GGA-PBE run on Sc₃Fe₂Si₃ (Cmcm) finished: formation energy = -0.75 eV/atom
PET-OMAD-S (machine-learned potential) run on CuGaPCl (I212121), -1% biaxial strain in the (001) plane finished: energy relative to the unstrained cell = 1.085 meV/atom, mean in-plane stress, positive in tension = -0.804 GPa
rev-vdW-DF2 run on BiIn₃Se₂Te₄ (R3m) finished: theoretical band gap = 0.00 eV
r²SCAN run on Na₂MoO₄ (sodium molybdate) (Fd3̄m), +2% biaxial strain in the (001) plane finished: density = 3.567 g/cm³, mean distance to the nearest neighbour = 1.942 Å, shortest distance from Mo to its first shell of neighbours = 1.776 Å, longest distance from Mo to its first shell of neighbours = 1.776 Å, strain normal to the (001) plane = -1.103 %; vs lab value: unstrained Na2MoO4 (cubic, H1_1 type, Fd-3m): density = 3.6 g/cm³
WC run on Mn₃Ga (Pm3̄n) finished: density of states within about 0.2 eV of the Fermi level = 1.420 states/eV per atom, spin polarisation near the Fermi level = 37.84 %, largest spin moment on one atom = 0.383 μB; vs lab value: Mn3Ga (I4/mmm): ordered moment = 3 μB (powder, for Mn, neutron diffraction)
PBE0@PBE run on BiSbTe3, sheet, +1% biaxial strain in its plane finished: theoretical band gap = 1.66 eV
PET-OMAD-S (machine-learned potential) run on B₂AsSb (P3m1), -2.4% biaxial strain in the (0001) plane finished: energy relative to the unstrained cell = 15.70 meV/atom, mean in-plane stress, positive in tension = -7.076 GPa
r²SCAN run on HfTa₂O₆ (P3̄m1) (remark: doubtful: it includes the strain energy of another functional's geometry) finished: formation energy = -2.99 eV/atom
PET-MAD-S 1.6 (machine-learned potential) run on ScGaN2 (C2) finished: formation energy = -1.18 eV/atom
GGA-PBEsol run on RuNiAl₄ (I4/mmm), -1% biaxial strain in the (001) plane finished: lattice constant a = 5.869 Å, lattice constant c = 5.436 Å, density = 4.747 g/cm³, mean distance to the nearest neighbour = 2.481 Å, shortest distance from Ni to its first shell of neighbours = 2.481 Å, longest distance from Ni to its first shell of neighbours = 2.718 Å
GGA-PBE run on cubic perovskite lead hafnate finished: Poisson's ratio (Hill average) = 0.277, longitudinal speed of sound in a polycrystal = 5.306 km/s, transverse speed of sound in a polycrystal = 2.949 km/s, elastic Debye temperature = 402.6 K
DFT-LDA run on WCo₂Al (Fm3̄m), spins alternating (001) planes finished: net magnetic moment = 0.00 μB/atom
GGA-PBE run on Cu2HgSiSe4 (I-4), -2.4% biaxial strain in the (001) plane, other dimensions held (remark: doubtful: the gap is so narrow that the bands may be crossed or inverted) finished: theoretical smallest direct gap = 0.078 eV
MS2 run on WAl (Cmmm), on the lattice of NbAl finished: density of states within about 0.2 eV of the Fermi level = 0.727 states/eV per atom, mean Fermi velocity = 6.002 10⁵ m/s
mBJ run on α-bismuth triborate, +0.75% biaxial strain in the (100) plane finished: mean electron effective mass = 1.24 m_e
r²SCAN run on MoSi2-type Cr₂Al finished: lowest optical phonon at the zone centre (negative if imaginary) = 227.2 cm⁻¹
mBJ run on GaBN2 (R3m) finished: theoretical smallest direct gap = 4.175 eV
GGA-PBE run on HfGe₂NbO₈ (C222) finished: lattice constant a = 5.505 Å, lattice constant b = 10.20 Å, lattice constant c = 5.504 Å, density = 5.853 g/cm³, mean distance to the nearest neighbour = 1.985 Å, shortest distance from O to its first shell of neighbours = 1.964 Å
rigid-ion Morse (force field) run on Sn3SiO8 (Pmmm), Pmmm order with 0% unlike pairs finished: energy relative to the Immm order = 20.18 meV/atom
HSE run on K₂RbBiCl₆ (Fm3̄m), at 1.5 GPa finished: theoretical band gap = 4.67 eV
r²SCAN run on Pd (palladium) finished: density of states within about 0.2 eV of the Fermi level = 2.045 states/eV per atom, mean Fermi velocity = 2.923 10⁵ m/s, shear modulus (Hill average) = 40.33 GPa, Young's modulus (Hill average) = 112.8 GPa, elastic constant C11 = 213.0 GPa, elastic constant C12 = 170.5 GPa; vs lab value: shear modulus = 44.1 GPa (polycrystal, 293 K), Young's modulus = 121 GPa (fcc, 293 K, dynamic), C11 = 224 GPa (fcc), C12 = 176.1 GPa (0 K, low-temperature limit)
PET-OMat-S (machine-learned potential) run on Ag₃Cu₃Sn₂ (R3m) finished: formation energy = 0.11 eV/atom
GGA-PBE run on V2TaNbO8 (Immm), -0.8% uniaxial strain along [001] finished: net magnetic moment = 0.33 μB/atom
GGA-PBEsol run on CuCo2O2S2 (Imma) finished: lattice constant a = 5.868 Å, lattice constant b = 6.503 Å, lattice constant c = 8.450 Å, density = 5.717 g/cm³, mean distance to the nearest neighbour = 2.020 Å, shortest distance from Cu to its first shell of neighbours = 2.076 Å